First-principles data

formula & space group & case & method & remark & result & experiment \\
\hline
trigonal ordered Mg$_{0.25}$Zn$_{0.75}$S & #156 & +1.5% isotropic strain within the (0001) plane & r2SCAN+D3(BJ) & - & E$_{strained}$ − E$_{unstrained}$ 4.051 meV atom⁻¹; mean in-plane stress σ$_∥$ (positive = tensile) 2.123 GPa & - \\
tetragonal Tl$_2$Ba$_2$CuO$_6$ & - & -0.5% [001] uniaxial strain & PBEsol & - & average volume per atom 15.6 Å^3/atom & unstrained Tl2Ba2CuO6 (Cmce): volume = 15.87 Å³/atom (diffraction) \\
Pd2Co7Sn3 & P3m1 & - & rSCAN & doubtful: it includes the strain energy of another functional's geometry & heat of formation 0.04 eV atom⁻¹ & - \\
monoclinic Pb$_3$Sn$_2$S$_5$ & #12 & - & rSCAN & doubtful: the gap is so narrow that the bands may be crossed or inverted & calculated band-gap energy 0.09 eV & - \\